PBE+D3(BJ) gives NbWS$_{4}$ [P$\bar{6}$m2] (+1% biaxial strain in the (0001) plane, other dimensions held) (remark: without LO-TO splitting) a highest Γ-point phonon frequency of 411 cm^-1.

PET-OMAD-S (machine-learned potential) gives TiMoN$_{2}$ [R$\bar{3}$m] (remark: without LO-TO splitting) a highest Γ-point phonon frequency of 586 cm^-1.

rigid-ion Morse (force field) gives SnGeSi2O8 [Pmmm] (remark: without LO-TO splitting) a highest Γ-point phonon frequency of 999 cm^-1.

r2SCAN+D3(BJ) gives tetragonal rutile tin dioxide (+2.4% biaxial strain in the (110) plane, other dimensions held) (remark: without LO-TO splitting) a highest Γ-point phonon frequency of 722 cm^-1. Experiment gives unstrained SnO2 (rutile, P42/mnm) a highest zone-centre phonon of 782 cm⁻¹ (single crystal, B2g).

PBE predicts that B2 rhodium aluminide (remark: without LO-TO splitting) has a highest Γ-point phonon frequency of 276 cm^-1.

PBEsol predicts that WTiO$_{4}$ [Cmmm] (remark: without LO-TO splitting) has a highest Γ-point phonon frequency of 673 cm^-1.

PET-MAD-S 1.6 (machine-learned potential) gives Cd3MgSe4 [P-43m] (remark: without LO-TO splitting) a highest Γ-point phonon frequency of 277 cm^-1.

PET-OMat-S (machine-learned potential) predicts that Hf$_{2}$SiN$_{4}$ [Cc] (remark: without LO-TO splitting) has a highest Γ-point phonon frequency of 868 cm^-1.

CHGNet 0.3.0 (machine-learned potential) predicts that GeSi3 [P3m1] (remark: without LO-TO splitting) has a highest Γ-point phonon frequency of 368 cm^-1. When Si0.75Ge0.25 (diamond-type random alloy, Fd-3m) is measured, the highest zone-centre phonon is 502 cm⁻¹ (film, 300 K, Raman scattering).

MACE-MPA-0 (machine-learned potential) predicts that TiNbSi4 [F222] (remark: without LO-TO splitting) has a highest Γ-point phonon frequency of 383 cm^-1.

MACE-MPA-0 (machine-learned potential) gives Mg$_{3}$ZnO$_{4}$ [R$\bar{3}$m] (+0.5% uniaxial strain along [11-20]) (remark: without LO-TO splitting) a highest Γ-point phonon frequency of 577 cm^-1.

GFN1-xTB (tight binding) gives tungsten disulfide [P6$_{3}$/mmc] (-1% biaxial strain in the (0001) plane) (remark: without LO-TO splitting) a highest Γ-point phonon frequency of 455 cm^-1. As measured, WS2 (P63/mmc) has a highest zone-centre phonon of 438 cm⁻¹ (at 300 K, by infrared reflectance, on a pressed pellet).